DFT results

At the r²SCAN+rVV10 level, Hg₂Pb₂AsP₂Sb in C2, monoclinic shows a formation energy of 0.17 eV per atom.

According to PET-OMAD-S (machine-learned potential), Sc4Pt4BiSb3 in P-43m has a mean atomic volume of 21.3 Å^3/atom.

According to DFT-LDA, CaGa₃ in Pm3̄m, cubic has a formation energy of -0.35 eV per atom.

At the HSE level, Zr₃Sn in Pm3̄m, cubic shows a softest optical mode frequency at q = 0 (negative if unstable) of 145.6 cm^-1.

At the HSE level, La₃LuS₄TeSe in P1, triclinic shows a mean atomic volume of 32.8 Å^3/atom.

At the rVV10 level, S in Cmme (at 8 GPa) shows a mean atomic volume of 19.4 Å^3/atom. As measured, S (Fddd) at ambient pressure has a volume of 25.52 Å³/atom (diffraction).

According to HSE, CaCO3 in Ama2 has a mean atomic volume of 12.6 Å^3/atom. Measurements on it find a volume of 12.51 Å³/atom (293 K, diffraction).

According to DFT-LDA, Cs2MoO2S2 in C2/c (remark: doubtful: it includes the strain energy of another functional's geometry) has a formation energy of -1.73 eV per atom.

At the r²SCAN+rVV10+SOC level, Pd₅GeSi₄ in P4/mmm, tetragonal (at the lattice parameters of Ru₅GeSi₄) (remark: doubtful) shows a DOS within ~0.2 eV of E_F of 0.275 states/eV per atom.

At the optB86b-vdW level, Li₂RaSiS₄ in I4̄2m, tetragonal shows a mean atomic volume of 22.6 Å^3/atom.

At the DFT-LDA level, BiInO₃ in Pnma, orthorhombic shows a formation energy of -1.51 eV per atom.

According to r²SCAN+D3(BJ)-ATM, MgCd3Se3S in R3m has an ε_s of 8.7.

According to PET-OMat-S (machine-learned potential), Au2Sn in Cmc21 has a formation energy of -0.11 eV per atom.

According to optB88-vdW, Ti₂MoSb in P4/mmm, tetragonal has a softest optical mode frequency at q = 0 (negative if unstable) of 116.5 cm^-1.

According to PET-OMat-S (machine-learned potential), MgCd₂Zn₂S₅ in Imm2, orthorhombic ((001)-plane biaxial strain: +1%, cell clamped out of plane) (remark: without LO-TO splitting) has a highest Γ-point phonon frequency of 362 cm^-1.

According to B1WC, YWN₃ in Pm, monoclinic (+1.2% biaxial strain parallel to (001)) has a calculated bandgap energy of 2.04 eV.

At the GGA-PBEsol level, La₂Al₂Se in R3̄m, rhombohedral shows a K_0 of 69 GPa.

According to DFT-LDA, Zn₃CdO₄ in Pm3̄m, cubic has a formation energy of -1.39 eV per atom.

At the GGA-PBEsol level, MgCd₅S₆ in Cm, monoclinic ((010)-plane biaxial strain: -3.6%, cell clamped out of plane) shows a strain energy of 28.52 meV per atom and an average in-plane normal stress (+ tensile, − compressive) of -5.579 GPa.

At the r²SCAN level, MoW3 in Immm shows a lattice constant a of 3.163 angstrom, a b-axis lattice constant of 4.475 angstrom, a length of lattice vector c of 8.953 angstrom, a density ρ of 16.96 g/cc, a mean nearest-neighbour distance of 2.740 angstrom and a min. Mo–1NN distance of 2.740 angstrom.

At the r²SCAN level, Zr₂O in P3̄1m, trigonal shows a calculated bandgap energy of 0.00 eV.

According to PET-MAD-S 1.6+D3(BJ) (machine-learned potential), Sc₂Te₃ in P3̄m1, trigonal has a formation energy of -1.40 eV per atom.

According to HSE, Ag₂ZnSiS₂Se₂ in Fmm2, orthorhombic has a calculated bandgap energy of 1.60 eV.

According to GGA-PBEsol, Ti3Sb in Pm-3m has a mean atomic volume of 17.2 Å^3/atom. Measurements on Ti3Sb (Pm-3n) find a volume of 17.76 Å³/atom (diffraction).

According to GFN1-xTB (tight binding), In₂Al₃P₅ in I4̄m2, tetragonal (at 3 GPa) (remark: without LO-TO splitting) has a highest Γ-point phonon frequency of 407 cm^-1.

At the r²SCAN level, α-B in R3̄m, rhombohedral (at 7.5 GPa) shows a mean atomic volume of 7.0 Å^3/atom. In the lab, B (R-3m) at ambient pressure shows a volume of 7.32 Å³/atom (diffraction).

At the GGA-PBEsol level, Mg3Hg5S5Te3 in P3m1 shows a softest optical mode frequency at q = 0 (negative if unstable) of 11.76 cm^-1.

According to HSE, In₂Ga₅N₇ in R3m, rhombohedral has a calculated bandgap energy of 1.37 eV.

According to DD-r²SCANH, half-Heusler TiPtGe has a calculated bandgap energy of 1.38 eV.

According to r²SCAN+rVV10, In2TiF6 in C2/m (remark: without LO-TO splitting) has a highest Γ-point phonon frequency of 595 cm^-1.

At the r²SCAN level, TaWMo4 in P-3m1 shows a DOS within ~0.2 eV of E_F of 0.433 states/eV per atom, a Drude ħω_p (rms average over x, y and z) of 7.377 eV, a basal-plane Drude plasma energy ħω_p of 7.266 eV, a free-carrier plasma energy in the c direction of 7.592 eV, a bulk resistivity × MFP, directional mean of 8.216 10⁻¹⁶ Ω m² and an in-plane ρλ product of 8.449 10⁻¹⁶ Ω m².

According to r²SCAN, Mg2SnSiN4 in I-42m (-3% uniaxial strain along [100]) has a strain energy of 3.725 meV per atom and a stress along the uniaxial loading direction (positive for tension) of -3.109 GPa.